{"compound": "aluminum orthophosphate", "space_group": "I4̄", "method": "DFT (PBEsol)", "average volume per atom [Å3/atom]": 15.6, "measured": "volume 12.94 Å³/atom (diffraction)"}
{"compound": "Ba3SSe2", "space_group": "Immm", "method": "DFT (r2SCAN)", "average volume per atom [Å3/atom]": 35.5}
{"compound": "niobium molybdenum aluminum carbide Nb₃MoAl₂C₂", "space_group": "P3m1", "method": "DFT (r2SCAN)", "average volume per atom [Å3/atom]": 14.2}
{"compound": "ordered AlClI₀.₅Br₁.₅", "space_group": "P1", "method": "r2SCAN+D3(BJ)", "average volume per atom [Å3/atom]": 27.6}
{"compound": "W-V compound W₃V", "space_group": "Cmmm", "method": "SevenNet-l3i5 (machine-learned potential)", "average volume per atom [Å3/atom]": 15.5}
{"compound": "magnesium indium oxide MgIn₅O₈", "space_group": "F4̄3m", "method": "hybrid DFT (HSE06)", "average volume per atom [Å3/atom]": 13.5}
{"compound": "Ru-Pt compound RuPt", "space_group": "P4/mmm", "method": "hybrid DFT (HSE06)", "average volume per atom [Å3/atom]": 14.1}
{"compound": "Sr-Sc-Ga compound SrScGa₂", "space_group": "Amm2", "method": "WC", "average volume per atom [Å3/atom]": 24.5}